[hybrid DFT (HSE06)] Cd2GeO4 in Pbam, fixed Cd2SnO4 cell: computed band gap = 1.62 eV [experiment: unstrained Cd2GeO4 (Pnma): band gap 3.15 eV (powder, photoelectrolysis spectra)]
[r2SCAN+D3(BJ)] C6H14O5 in C2, under 3 GPa pressure (remark: doubtful): CBM effective mass = 3.22 mₑ
[DFT (r2SCAN)] ordered Cs0.5Rb0.25K0.25CdP in C2/m, under biaxial strain of -2% in the (010) plane: CBM effective mass = 0.09 mₑ
[HLE17] Mn3B4 in Immm: magnetic moment = 1.04 μ_B/atom
[PBEsol+DMFT] YRh2AlGe in P4/nmm: largest long-lived d-shell local moment in the paramagnetic state = 0.031 μB, largest instantaneous d-electron local moment = 1.195 μB, quasiparticle mass enhancement 1/Z = 1.038
[hybrid DFT (HSE06)] Lu2ScO2 in I4/mmm: mean density of states in a window of roughly ±0.2 eV centred on E_F = 0.557 states/eV per atom
[DFT-PBEsol] InTe, free-standing 2D crystal, fixed InSe cell: wavenumber of the lowest-lying optical phonon at the Brillouin zone centre (negative if imaginary) = 29.70 cm^-1
[HSE06+D3(BJ)] Pt2S2SeTe in P21/m: computed band gap = 0.35 eV
[hybrid DFT (HSE06)] Ba2NiPtS6 in P3m1 (remark: doubtful): computed min. direct gap = 1.115 eV
[evGW0@r2SCAN] ordered Y3Sc0.5In0.5N4 in P2/m, +1.6% [100] uniaxial strain: computed min. direct gap = 1.083 eV
[rVV10] CH7N7O4 in Pc (remark: doubtful: the cell isn't fully relaxed): CBM effective mass = 5.91 mₑ
[r2SCAN+rVV10] V2WCr2 in R-3m: computed band gap = 0.00 eV